Calculated properties

At the PBEsol level, L10 FeNi (under 8 GPa pressure) shows a relative change in volume ΔV/V0 of -3.489 %. According to v2-sregTM, RnF3 (P2_1/c) (keeping the XeF3 lattice) has a calculated min. direct gap of 2.959 eV. At the PBEsol level, CeZnPO (R-3m) (-0.75% biaxial strain in the (10-10) plane) shows a length of lattice vector a of 3.939 angstrom, a c-axis lattice parameter of 30.22 angstrom, a ρ_calc of 6.235 g/cm3, a mean nearest-neighbour (NN) spacing of 2.345 angstrom, a d_min(P–first shell) of 2.375 angstrom and a distance from phosphorus to the furthest atom in its first coordination sphere of 2.496 angstrom. In the lab, unstrained CeZnPO (R-3m) shows a = 4.012, c = 31.21 Å. At the r2SCAN level, CaNi3O4 (Pm-3n) shows a volume per atom of 9.9 Å^3/atom. At the HSE06 level, GeSnSeTe (P6_3mc) shows a calculated band-gap energy of 0.94 eV. According to vdW-DF-cx, CrPt3Te8 (C2/m) has a calculated band-gap energy of 0.00 eV. According to HSE06, In2Ga3P5 (Cm) (on the lattice of In2Ga3As5) has a calculated min. direct gap of 1.223 eV. Experiment gives Ga0.6In0.4P (alloy, F-43m) a band gap of 1.85 eV (approximate, 30-35 nm film made by In ion implantation into GaP(111) and annealing). According to r2SCAN+SOC, Ti7Mo (P4/mmm) has a mean density of states in a window of roughly ±0.2 eV centred on EF of 1.817 states/eV per atom. At the PBEsol level, Li4In2Al2Se3S5 (P1) (+1% biaxial strain in the (100) plane) shows a calculated min. direct gap of 2.446 eV. At the r2SCAN level, LaMoO4 (I4_1/amd) (remark: doubtful: it includes the strain energy of another functional's geometry) shows a formation energy from the elements of -2.86 eV/atom. According to PBEsol, SrSc2TiO6 (P4/mmm) has a formation energy from the elements of -2.61 eV/atom. According to SCAN, Fe6O (P-31m) has a magnetization M of 2.48 μ_B/atom.